Computed values

- tetragonal ordered W$_{0.5}$Mo$_{0.5}$O$_{3}$ in No. 85, +1.5% biaxial strain in the (001) plane: HSE06@PBE calculated band gap 1.78 eV
- Rb2SrCaBr6 in P21/c, on the lattice of Rb2SrPbBr6: r2SCANh calculated band gap 5.68 eV
- high-temperature hexagonal Cl$_{3}$CsCu, at 3 GPa: PBE calculated band gap 0.00 eV; vs measured: Cl3CsCu (hexagonal, P6122): optical gap 2.2 eV (film, 298 K, direct, UV-Vis Tauc plot)
- MnBr2, sheet, +0.5% biaxial strain in its plane: r2SCAN0 calculated band gap 5.70 eV
- Na2Cd3Te4 in P-43m, at 1.5 GPa: HSE06@PBE calculated band gap 1.80 eV
- rhombohedral GePbSeTe in No. 160: B3LYP calculated band gap 1.27 eV
- perovskite-type BRh$_{3}$Sc: PBEsol calculated band gap 0.00 eV
- orthorhombic Cu$_{8}$NiPt$_{3}$ in No. 47, +1.5% uniaxial strain along [100], other dimensions held: PBEsol calculated band gap 0.00 eV
- tetragonal HfO$_{8}$TiZr$_{2}$ in No. 111: r²SCAN calculated band gap 3.78 eV
- NiSbTe4 in P2/m, +0.8% biaxial strain in the (010) plane: PBEsol calculated band gap 0.00 eV
- marshite (CuI), -1.5% biaxial strain in the (111) plane: GW (G0W0@PBEsol) calculated band gap 2.17 eV; vs measured: unstrained CuI (F-43m): band gap 2.95 eV
- monoclinic Co$_{2}$In$_{5}$Zr$_{4}$ in No. 10, -1.5% biaxial strain in the (001) plane: PBEsol calculated band gap 0.00 eV
- orthorhombic Se$_{2}$Sn in No. 72, +0.5% uniaxial strain along [100]: HSE06@PBE calculated band gap 2.16 eV; vs measured: unstrained Se2Sn (1T layered hexagonal (trigonal), P-3m1): band gap 1.0 eV (optical absorption)
- tetragonal Pb$_{4}$S$_{3}$Se$_{2}$Sn in No. 107, -0.5% uniaxial strain along [100]: PBEsol calculated band gap 0.00 eV
- HgTe in P3221: PBEsol calculated band gap 0.38 eV; vs measured: HgTe (phase not stated): band gap 0.0 eV (zero-gap material)
- rhombohedral CoMo$_{4}$Ru in No. 166, at 6 GPa: LDA calculated band gap 0.00 eV